Formula	Space group	Case	Method	E_f [eV atom⁻¹]	observed
Bi5Fe2O12	No. 12	-	r2SCAN+U	-1.33	-
Mo0.872Sn0.128S2	R3m	random alloy	r2SCAN+rVV10	-0.80	-
Ta3S2	Aem2	-	r2SCAN	-0.88	-
Sr2PdCu	No. 160	-	r2SCAN+rVV10	-0.31	-
Y5Si2.25In0.75	P63/mcm	random alloy	r2SCAN	-0.71	-
ZnIn2Se3Te	No. 82	random substitutional alloy	r2SCAN+rVV10	-0.66	-
InAs0.889Sb0.111	No. 216	random substitutional alloy	r2SCAN+rVV10	-0.34	-
Ta2O5	No. 5	-	r2SCAN	-2.68	Ta2O5 (phase not stated): formation enthalpy -2047 kJ/mol, or -3.0308 eV/atom (298 K)
LaSnO	No. 129	-	r2SCAN	-2.36	-
Sc4GeS2	No. 63	-	r2SCAN	-1.54	-
Fe0.25Co0.75Sn2	I4/mcm	random alloy	r2SCAN	0.12	-
Hf5TaC6	No. 12	-	r2SCAN	-1.05	-
CuTi1.5Co0.5S4	No. 227	random substitutional alloy	r2SCAN	-1.13	-
NiC2O4	P21/c	-	r2SCAN+U	-1.30	formation enthalpy -857.1 kJ/mol (National Bureau of Standards tables' recommended value)
AgNb3O8	No. 72	-	r2SCAN	-2.55	-
CuW0.875Mo0.125O4	No. 2	random substitutional alloy	r2SCAN	-1.78	-
Bi2Se2S	No. 166	-	r2SCAN+rVV10	-0.45	-
CuIn0.367Sc0.633O2	No. 166	random substitutional alloy	r2SCAN	-2.11	-
Th7Rh3	No. 186	-	r2SCAN	-0.61	formation enthalpy -757.3 kJ/mol (hexagonal, 298 K)
Gd3Y13O24	No. 5	-	r2SCAN	-3.84	-
In2Te	P-3m1	-	r2SCAN+rVV10	-0.27	In2Te (phase not stated): formation enthalpy -19 kcal/mol, or -0.275 eV/atom (298 K)
Y2NiMnO6	P21/c	-	r2SCAN+U	-2.87	-
FeRe2O8	No. 12	-	r2SCAN+U+rVV10	-1.77	-
C0.931Si0.069	Fd-3m	random alloy	r2SCAN	0.35	-